{"compound": "CoMnSi", "space_group": "P6_3/mmc, No. 194", "method": "PBEsol", "theoretical density [g/cm³]": 7.157, "average nearest-neighbor distance ⟨dNN⟩ [angstrom]": 2.333, "lattice parameter along the a axis [angstrom]": 3.930, "cell length c [angstrom]": 4.925, "mean distance d_avg of the 11 nearest atoms from the Si site [angstrom]": 2.475, "measured": "a = 4.03, c = 5.29 Å (hexagonal Ni2In type, 1273 K)"}
{"compound": "beta-YPS", "space_group": "C2/m, No. 12", "system": "+0.8% uniaxial strain along [001]", "method": "PBE", "longest O bond length in the first coordination shell [angstrom]": 1.651, "average lateral strain [%]": -0.263}
{"compound": "willemite-II Si3N4", "space_group": "I-43d", "system": "-2.4% biaxial strain in the (111) plane", "method": "PBEsol", "average volume per atom [Å³ per atom]": 9.3, "measured": "unstrained Si3N4 (P63/m): volume = 10.40 Å³/atom (295 K, diffraction)"}
{"compound": "Sn2Cu2AgNi3", "space_group": "Cmmm, No. 65", "system": "+1.6% biaxial strain in the (100) plane, other dimensions held", "method": "PBE", "DOS near EF (about ±0.4 eV) [states/eV per atom]": 0.533, "energy difference ΔE with respect to the unstrained lattice [meV atom⁻¹]": 6.212, "⟨σ∥⟩ (tension positive) [GPa]": 4.103}
{"compound": "GaInP2", "space_group": "R3m, No. 160", "system": "-1% biaxial strain in the (0001) plane", "method": "PBE", "lattice parameter along the a axis [angstrom]": 4.012, "cell length c [angstrom]": 40.05, "theoretical density [g/cm³]": 4.399, "average nearest-neighbor distance ⟨dNN⟩ [angstrom]": 2.438, "distance from indium to the closest atom in its first coordination shell [angstrom]": 2.512, "longest In bond length in the first coordination shell [angstrom]": 2.574}
{"compound": "BiAg2Au", "space_group": "P-6m2, No. 187", "method": "r2SCAN", "average volume per atom [Å³ per atom]": 21.4}
{"compound": "Zn2Mg6PN", "space_group": "P4/mmm, No. 123", "system": "on the lattice of Mg6Zn2BN", "method": "PET-OMat-S (machine-learned potential)", "C44 [GPa]": 23.63}
{"compound": "NbSiC2", "space_group": "R3m, No. 160", "method": "PET-OMat-S (machine-learned potential)", "lowest optical-branch frequency at the BZ center (negative for an imaginary mode) [cm^-1]": 147.9}
{"compound": "AlGaIn2S6", "space_group": "P-6m2, No. 187", "method": "PW91", "hole effective mass mh* harmonically averaged over directions [mₑ]": 0.824}
{"compound": "Mo4S5Se3", "space_group": "Pm", "system": "Pm order with 50% unlike pairs", "method": "PBE+D3(BJ)", "lattice parameter along the a axis [angstrom]": 5.526, "cell length b [angstrom]": 3.195, "cell length c [angstrom]": 12.39, "theoretical density [g/cm³]": 5.928, "average nearest-neighbor distance ⟨dNN⟩ [angstrom]": 2.430, "interaxial angle β in the conventional cell [°]": 90.44}
{"compound": "dicalcium stannate", "space_group": "Pbam, No. 55", "method": "HSE06@PBE", "computed bandgap energy [eV]": 4.28, "measured": "band gap = 5.05 eV"}
{"compound": "Fe4CdBaO8", "space_group": "Imm2, No. 44", "method": "PBE+U", "total magnetic moment per atom [μB per atom]": 0.00}
{"compound": "MnCdTe2", "space_group": "R3m, No. 160", "system": "at 1.5 GPa", "method": "PBEsol0", "highest spin moment of any atom [μB]": 4.465}
{"compound": "AgYK2Br6", "space_group": "Fm-3m, No. 225", "method": "r2SCAN", "formation enthalpy [eV per atom]": -1.83}
{"compound": "SnTiRu", "space_group": "P6_3mc, No. 186", "system": "on the lattice of CuTiSn", "method": "PBE", "DOS near EF (about ±0.2 eV) [states/eV per atom]": 0.842}
{"compound": "Ti2SiGe", "space_group": "Pmma, No. 51", "system": "+1% biaxial strain in the (010) plane", "method": "r2SCAN", "average volume per atom [Å³ per atom]": 17.7}
{"compound": "WTaS2Se2", "space_group": "P-6m2", "method": "PBE+D3(BJ)", "DOS near EF (about ±0.2 eV) [states/eV per atom]": 0.444}
{"compound": "KLaTi2O6", "space_group": "P4/mmm", "method": "HSE03", "computed bandgap energy [eV]": 3.03}
{"compound": "NbSeTe", "system": "2D form, +1% biaxial strain in its plane", "method": "PBEsol", "DOS near EF (about ±0.2 eV) [states/eV per atom]": 0.955, "energy difference ΔE with respect to the unstrained lattice [meV atom⁻¹]": 2.136, "mean normal membrane stress (tension positive) [N/m]": 0.894}
{"compound": "CdMg14Sb", "space_group": "P-6m2, No. 187", "method": "MACE-MPA-0 (machine-learned potential)", "average volume per atom [Å³ per atom]": 22.7}
{"compound": "SiTi", "space_group": "Fm-3m", "system": "-0.5% biaxial strain in the (001) plane", "method": "LDA", "lowest optical-branch frequency at the BZ center (negative for an imaginary mode) [cm^-1]": 417.0}
{"compound": "NiVSi", "space_group": "F-43m, No. 216", "method": "PBEsol", "elastic-constant Debye temperature TD [K]": 524.4}
{"compound": "ReO3-type tungstia", "system": "-1.5% uniaxial strain along [111]", "method": "PBE", "lowest optical-branch frequency at the BZ center (negative for an imaginary mode) [cm^-1]": -296.6}
{"compound": "Ba3Cd2As4", "space_group": "C2/m", "method": "PET-OMat-S (machine-learned potential)", "formation enthalpy [eV per atom]": -0.84}
{"compound": "Sc2O3", "space_group": "P-3m1", "system": "+2.4% uniaxial strain along [11-20]", "method": "PBEsol", "energy difference ΔE with respect to the unstrained lattice [meV atom⁻¹]": 0.457, "uniaxial stress (tension positive) [GPa]": 0.853}
{"compound": "B2 RuTa", "method": "PET-OMat-S (machine-learned potential)", "average volume per atom [Å³ per atom]": 15.9, "measured": "volume = 16.19 Å³/atom (diffraction)"}
{"compound": "Pb2HfTiO6", "space_group": "P4/mmm", "method": "PBEsol", "hole effective mass mh* harmonically averaged over directions [mₑ]": 0.423}
{"compound": "ZrHfSiGe", "space_group": "Pm, No. 6", "system": "+2% biaxial strain in the (001) plane", "method": "r2SCAN", "computed bandgap energy [eV]": 0.00}
{"compound": "GaPtLi2", "space_group": "F-43m, No. 216", "method": "r2SCAN", "DOS near EF (about ±0.2 eV) [states/eV per atom]": 0.322, "⟨vF⟩ [10⁵ m/s]": 9.120, "Hill shear modulus [GPa]": 36.75, "Hill Young's modulus EH [GPa]": 97.24, "C11 [GPa]": 111.5, "C12 [GPa]": 81.67}
{"compound": "FeNiBP", "space_group": "Pm", "system": "at 6 GPa", "method": "PET-OMat-S (machine-learned potential)", "average volume per atom [Å³ per atom]": 9.5}
{"compound": "NiPtMnFe", "space_group": "P2/m, No. 10", "method": "PBE", "remark": "not the ground state", "total magnetic moment per atom [μB per atom]": 1.44}
{"compound": "cubic barium metastannate", "method": "PET-OMat-S (machine-learned potential)", "B0 [GPa]": 133, "measured": "bulk modulus = 145.87 GPa (cubic, ceramic, 298 K, about 95% dense, derived from measured E and G)"}